First-principles data

Si11C [P-4m2], P substituting for Si (site 4 of 6), 1 in 44 / rev-vdW-DF2 / density of states within about 0.4 eV of the Fermi energy: 0.121 states/eV per atom
Al8Nb [C2/m], small pair separation / r2SCAN / density of states within about 0.4 eV of the Fermi energy: 0.440 states/eV per atom
Cu2CaSr2 [P4/mbm], neutral Ar interstitial, 30-atom simulation cell / PBEsol / density of states within about 0.4 eV of the Fermi energy: 0.688 states/eV per atom
Sc3CoAu2 [P4/mmm], Mg substituting for Sc (13-fold site), 1 in 12 / r2SCAN / density of states within about 0.4 eV of the Fermi energy: 0.595 states/eV per atom / spin polarisation in the vicinity of the Fermi level: 2.54 % / net spin magnetisation per cell: 2.026 μ_B / largest local magnetic moment (spin contribution): 1.392 μ_B
SnIn2Cu6Pd6 [C2/m] / r2SCAN / density of states within about 0.4 eV of the Fermi energy: 0.359 states/eV per atom / mixing energy relative to Pd2Cu2Sn and Pd2Cu2In in the C2/m structure: 0.007 meV per atom
PdPbCs2Cl6 [Fm-3m], Pt on the Pd site, sublattice concentration 1/4 / MS2 / density of states within about 0.4 eV of the Fermi energy: 0.369 states/eV per atom
AgSc2Si2 [P4/mbm] / PBEsol+SOC / density of states within about 0.4 eV of the Fermi energy: 0.492 states/eV per atom
PdFe2Nb8Sb4 [C2], Hf on the Nb site, sublattice concentration 1/16 / r2SCAN / density of states within about 0.4 eV of the Fermi energy: 0.697 states/eV per atom
PtTiTe4 [P-3m1], As on the Te site (next to 3 Ti), sublattice concentration 1/16 / HSE06+D3(BJ) (remark: doubtful) / density of states within about 0.4 eV of the Fermi energy: 0.217 states/eV per atom
BiSnAg [F-43m] / PBEsol / density of states within about 0.4 eV of the Fermi energy: 0.376 states/eV per atom / VRH shear modulus G: 7.91 GPa / polycrystalline Young's modulus (Hill): 22.79 GPa / elastic constant C11: 86.69 GPa / elastic constant C12: 53.67 GPa / elastic constant C44: 4.59 GPa
NpS [Fm-3m] / LDA / density of states within about 0.4 eV of the Fermi energy: 2.967 states/eV per atom / spin polarisation in the vicinity of the Fermi level: 77.95 % / largest local magnetic moment (spin contribution): 3.239 μ_B [experiment: ordered moment = 0.9 μB (for Np)]
Pt2NiSi4 [R-3m], neutral Pt-on-Si antisite (9-fold site), 28-atom cell / PBEsol / density of states within about 0.4 eV of the Fermi energy: 0.354 states/eV per atom